DFT results

r2SCAN+SOC gives Mn3FeRh2 (P4/mmm) a net magnetic moment μ of 2.5 μB/atom. BEEF-vdW gives Sr2CaPbTe4 (P2/m) (+1.5% uniaxial strain along [001], other dimensions held) an E_strain of 1.432 meV per atom and an applied uniaxial stress (σ > 0 for tension) of 0.847 GPa. r2SCAN predicts that Re3Si4 (I4/mmm) has a cell parameter a of 3.056 Å, a c-axis length of 19.47 Å, a density ρ of 12.25 g/cm^3, an average distance from each atom to its closest neighbor of 2.520 Å, a minimum first-shell coordination distance d_min of Si of 2.473 Å and a longest Si–neighbour distance in the first coordination sphere of 3.056 Å. LDA gives V4Au (I4/m) a D(E) averaged from about 0.2 eV below to about 0.2 eV above EF of 1.079 states/eV per atom. MVS gives Y2Mn2CoCuGe4 (C222) a net magnetic moment μ of 0.9 μB/atom. HSE06+D3(BJ) predicts that 1T-TiS2 (P-3m1) (+1% uniaxial strain along [11-20]) has a computed direct gap Eg,dir of 1.003 eV, an E_strain of 0.911 meV per atom and an applied uniaxial stress (σ > 0 for tension) of 1.617 GPa. PET-MAD-S 1.6 (machine-learned potential) gives Mg4Te3S (Cm) a Voigt–Reuss–Hill shear modulus of 12.87 GPa, a polycrystalline Young's modulus (Hill) of 34.80 GPa, a max. Γ phonon freq. (computed cell) of 313.0 cm^-1, an alloy formation enthalpy from the P63mc parent compounds MgTe and MgS of 39.57 meV per atom, a Poisson's ratio (Voigt–Reuss–Hill average) of 0.352 and a longitudinal sound velocity vl (polycrystalline) of 4.024 km s⁻¹. r2SCAN gives Y2O2ClI (P4mm) a computed band gap of 4.0 eV. HSE06 gives Al2Si2SO5 (Cm) a max. Γ phonon freq. (computed cell) of 905.3 cm^-1 and an alloy formation enthalpy from the P-31m parent compounds AlSiO3 and AlSiS3 of 76.41 meV per atom. PBEsol gives HgPbSn2Te4 (P2/m) a heat of formation of -0.2 eV atom⁻¹. rVV10 predicts that Pt2S3Te (P3m1) has an elastic tensor component C33 of 36.13 GPa, an elastic tensor component C44 of 26.67 GPa and a Poisson's ratio (Voigt–Reuss–Hill average) of 0.251. MACE-MPA-0 (machine-learned potential) predicts that TiNb2Au9 (P-3m1) has a Voigt–Reuss–Hill shear modulus of 21.76 GPa, a polycrystalline Young's modulus (Hill) of 62.19 GPa, an elastic tensor component C11 of 188.3 GPa, an elastic tensor component C12 of 131.1 GPa, an elastic tensor component C13 of 121.4 GPa and an elastic tensor component C33 of 195.0 GPa. r2SCAN gives TaVTi4Ga2 (I4/mmm) (+1% (001) biaxial strain) an atomic volume of 16 Å³/atom. optB88-vdW gives Ba3Mn2S6 (I4/mmm) (remark: doubtful: it includes the strain energy of another functional's geometry) a heat of formation of -1.6 eV atom⁻¹. PET-OMat-S (machine-learned potential) predicts that CdCN2 (I-42d) has a bulk modulus K of 47 GPa. r2SCAN+D4+SOC gives Mg2Hg2S2SeTe (Cm) an alloy formation enthalpy from the Cm parent compounds Hg4S2SeTe and Mg4S2SeTe of 17.37 meV per atom. DSH predicts that SrMgO2 (P3_121) (lattice fixed to that of BaMgO2) has a computed direct gap Eg,dir of 6.179 eV. r2SCAN predicts that ZrMo2O8 (C2/c) (-2.25% uniaxial strain along [001], other dimensions held) has a total (electronic + ionic) dielectric constant of 13. HSE06 gives mitrofanovite Pt3Te4 a computed band gap of 0.0 eV. As measured, Pt3Te4 (R-3m) has a band gap of 0 eV (trigonal layered mitrofanovite, metallic, no gap). r2SCAN gives Ir2Bi2SeS (P2_1) an electron band mass of 0.36 m0. WC predicts that Cd3Te2Se (Cm) has an atomic volume of 32 Å³/atom. r2SCAN predicts that Cs2NaLiZn2O4 (Cm) has a density ρ of 4.986 g/cm^3, an average distance from each atom to its closest neighbor of 2.194 Å, a cell parameter a of 12.16 Å, a lattice parameter b of 3.521 Å, a c-axis length of 8.799 Å and a conventional-cell β of 119.9 deg. LDA (VWN) gives Zr4RuPd (P4/mmm) a D(E) averaged from about 0.2 eV below to about 0.2 eV above EF of 0.847 states/eV per atom. r2SCAN predicts that BiSb3O8 (C2) (+2% (001) biaxial strain) has a lowest zone-centre optic mode frequency (negative when imaginary) of 54.74 cm^-1, an ε∞ (isotropic average) of 4.909 and an isotropically averaged refractive index n(λ → ∞) of 2.216. PBEsol predicts that MnAu2 (I4/mmm) (remark: doubtful) has a Fermi velocity averaged over the Fermi surface of 8.036 10⁵ m/s. MACE-MPA-0 (machine-learned potential) predicts that CaRuCoSi2 (I-4m2) has a bulk modulus K of 106 GPa. r2SCAN gives B7N4P3 (I-4m2) (at 4.5 GPa) (remark: without LO-TO splitting) a top zone-centre optical mode of 1091 cm^-1. WC predicts that TaNb3B4 (Cm) has a D(E) averaged from about 0.4 eV below to about 0.4 eV above EF of 0.243 states/eV per atom. r2SCAN gives TiPd2 (I4/mmm) (+1% uniaxial strain parallel to [100]) an atomic volume of 15 Å³/atom. HISS predicts that TiTa3Nb4 (P4/mmm) has a D(E) averaged from about 0.2 eV below to about 0.2 eV above EF of 1.234 states/eV per atom. Stillinger-Weber (force field) gives Zn7S3Te4 (Imm2) (shear strain of +3% between the [001] and [100] directions) (remark: without LO-TO splitting) a top zone-centre optical mode of 458 cm^-1. PET-OMAD-S+D3(BJ) (machine-learned potential) gives InGa3Al2Sb6 (Pmm2) an atomic volume of 29 Å³/atom.